First-principles data

| compound | space group | system | functional | remark | result | lab value |
|---|---|---|---|---|---|---|
| Hf1 Ir1 Sb1 | No. 129 | - | r2SCAN meta-GGA | - | volume 22.1 Å³ per atom | - |
| Li2 Nb1 O4 Tl1 | No. 121 | - | HSE06 hybrid DFT | - | E_f -2.13 eV/atom | - |
| SiO2 | P21 | +4.5% shear strain between [100] and [010] | DFT-LDA | - | hole effective mass m_h* harmonically averaged over directions 2.286 m0; elastic strain energy 1.971 meV per atom; τ 1.083 GPa | - |
| Mo2 Nb1 O8 V1 | No. 10 | - | r2SCAN+rVV10 | doubtful: it includes the strain energy of another functional's geometry | E_f -2.37 eV/atom | - |
| C1 Ta2 Zn1 | No. 166 | at the lattice parameters of Mo₂ZnC | HSEsol+SOC | - | theoretical band-gap energy 0.00 eV | - |
| Co1 Cu2 Nb1 | No. 123 | - | HSE06 hybrid DFT | doubtful: the cell is unstable against strain in DFT | elastic stiffness constant C11 205.2 GPa; elastic stiffness constant C12 272.9 GPa; elastic stiffness constant C13 109.6 GPa; elastic stiffness constant C33 241.0 GPa; elastic stiffness constant C44 40.71 GPa | - |
| MgBeSnPbP4 | I-4 | - | GW (G0W0 from HSE06) | - | theoretical band-gap energy 1.36 eV | - |
| ordered W₀.₆Mo₀.₄Ru | No. 123 | - | GGA-PBEsol | - | N(E) within ~0.2 eV of E_F 0.977 states/eV per atom; Hill-averaged shear modulus G_H 135.1 GPa; VRH Young's modulus 355.1 GPa; elastic stiffness constant C11 556.8 GPa; elastic stiffness constant C12 136.1 GPa; elastic stiffness constant C13 257.9 GPa | - |
| Pb1 Te2 Zn1 | No. 156 | - | DFT-LDA | - | volume 34.7 Å³ per atom | - |
| Bi2 Ga1 La1 O6 | No. 146 | - | HSE06 hybrid DFT | - | E_f -1.86 eV/atom | - |
| Pt3 Ta1 | No. 221 | -1% biaxial strain parallel to (110) | WC | - | volume 15.4 Å³ per atom | unstrained Pt3 Ta1 (Pmmn): volume = 15.39 Å³/atom (diffraction) |
| C₁₂H₃₂N₂S₉ | No. 5 | - | r2SCAN+D3(BJ) | doubtful | hole effective mass m_h* harmonically averaged over directions 8.500 m0 | - |